Computed values

According to PBEsol, ordered W0.5Mo0.5GeSi in #8 (-2% isotropic strain within the (001) plane) has an a of 7.846 Å, a b-axis lattice constant of 4.509 Å, a lattice parameter c of 9.269 Å, a density ρ of 9.746 g/cc, an average nearest-neighbor distance of 2.584 Å and a shortest center-to-vertex distance in the W coordination polyhedron of 2.588 Å. At the r2SCAN level, 3C-germanium carbide ([111] axis strained uniaxially by +3.6%) shows a static dielectric constant of 10.9. At the PBE level, bismuth oxysulfide (Bi2O2S) in #139 (at the lattice parameters of Bi2O2Se) shows a theoretical minimum vertical band gap of 1.383 eV. At the LDA level, ordered Ga0.5Al0.5Bi in #115 ([001] axis strained uniaxially by +1%) shows a V/N of 30.8 Å³ per atom. According to r2SCAN, NaAu2ClBr2 in #156 (at 2 GPa) has a V/N of 22.5 Å³ per atom. According to LDA, VInCd2O6 in #12 ([001] axis strained uniaxially by +2%) has a theoretical VBM–CBM gap of 1.04 eV. At the PET-OMat-S (machine-learned potential) level, spinel cadmium chromium sulfide shows a lowest Γ-point phonon frequency excluding acoustic modes (imaginary reported as negative) of 81.74 cm^-1. Measurements on PbFCl (P4/nmm) find an optical gap of 4.59 eV (single crystal, transmission edge). According to HSE06@PBE, matlockite PbFCl has a theoretical minimum vertical band gap of 4.511 eV. According to rVV10, MoSeTe in P-6m2 has a lowest Γ-point phonon frequency excluding acoustic modes (imaginary reported as negative) of 23.48 cm^-1. According to PBEsol, ZnCaSeTe in #160 has an E_form of -0.97 eV atom⁻¹. In experiments on unstrained Cs2O (R-3m), the smallest direct gap is 2.2 eV (powder, 4.2 K, optical absorption). At the HSE06@PBE level, Cs2O in R-3m (-3% uniaxial strain along [1-100]) shows a theoretical minimum vertical band gap of 2.313 eV. According to r2SCAN, Ti3BaO6 in #123 (remark: doubtful: it includes the strain energy of another functional's geometry) has an E_form of -3.00 eV atom⁻¹.